{"compound": "ferroelectric LiTaO3", "space_group": "R3c", "method": "r²SCAN+D3(BJ)-ATM", "static dielectric constant": 36.7, "expt.": "static permittivity = 43 (300 K, at 1 MHz)"}
{"compound": "SrMg3Ag2", "space_group": "P6/mmm, no. 191", "method": "PET-OMat-S (machine-learned potential)", "lowest optical phonon at the zone centre (negative if imaginary) [cm⁻¹]": 64.27}
{"compound": "HfTaSi", "space_group": "Fmmm, no. 69", "method": "DFT-PBEsol", "Poisson's ratio (Hill average)": 0.228, "longitudinal speed of sound in a polycrystal [km/s]": 5.229, "transverse speed of sound in a polycrystal [km/s]": 3.104, "elastic Debye temperature [K]": 399.6}
{"compound": "GaBr2I", "space_group": "C2/m", "method": "rVV10", "volume [Å³/atom]": 33.7}
{"compound": "SrAgBi", "space_group": "I41md", "method": "MACE-MPA-0 (machine-learned potential)", "volume [Å³/atom]": 32.1, "expt.": "SrAgBi (P63/mmc): volume = 29.10 Å³/atom (diffraction)"}
{"compound": "In2AlGaS4", "space_group": "C2, no. 5", "method": "DFT-HSE06", "remark": "doubtful: it includes the strain energy of another functional's geometry", "formation energy [eV/atom]": -0.71}
{"compound": "AgAlSiS4", "space_group": "I-4, no. 82", "method": "DFT-PBEsol", "elastic constant C13 [GPa]": 39.19, "elastic constant C33 [GPa]": 62.70, "elastic constant C44 [GPa]": 28.23, "Poisson's ratio (Hill average)": 0.300, "longitudinal speed of sound in a polycrystal [km/s]": 4.620, "transverse speed of sound in a polycrystal [km/s]": 2.471}
{"compound": "Mg2Zn2SnSiO8", "space_group": "C2/m, no. 12", "method": "r²SCAN+rVV10", "volume [Å³/atom]": 10.4}
{"compound": "BaSe2S", "space_group": "P-421m, no. 113", "method": "mBEEF", "volume [Å³/atom]": 29.5}
{"compound": "herzenbergite (SnS)", "system": "-2.4% (010) biaxial strain", "method": "mBEEF", "calculated band gap [eV]": 1.20, "expt.": "unstrained SnS (Pnma): band gap = 1.1 eV"}
{"compound": "Sn2OFBr", "space_group": "Cmme, no. 67", "method": "SevenNet-l3i5 (machine-learned potential)", "remark": "without LO-TO splitting", "highest zone-center phonon [cm-1]": 334}
{"compound": "γ-TiAl", "space_group": "P4/mmm, no. 123", "system": "+3.6% [001]/[110] shear strain", "method": "DFT-r2SCAN", "remark": "without LO-TO splitting", "highest zone-center phonon [cm-1]": 325}
{"compound": "FePdCu2", "space_group": "P4mm, no. 99", "system": "+2% uniaxial deformation along [100], cell otherwise fixed", "method": "MACE-MPA-0 (machine-learned potential)", "remark": "without LO-TO splitting", "highest zone-center phonon [cm-1]": 219}
{"compound": "La2CuAsS5", "space_group": "Ima2, no. 46", "method": "DFT-PBEsol", "formation energy [eV/atom]": -1.37}
{"compound": "NbRh", "space_group": "P2/m, no. 10", "system": "at a pressure of 9 GPa", "method": "PET-OMat-S (machine-learned potential)", "remark": "without LO-TO splitting", "highest zone-center phonon [cm-1]": 229}
{"compound": "Hf2NbPt", "space_group": "Fm-3m, no. 225", "method": "r²SCAN+D3(BJ)", "calculated band gap [eV]": 0.00}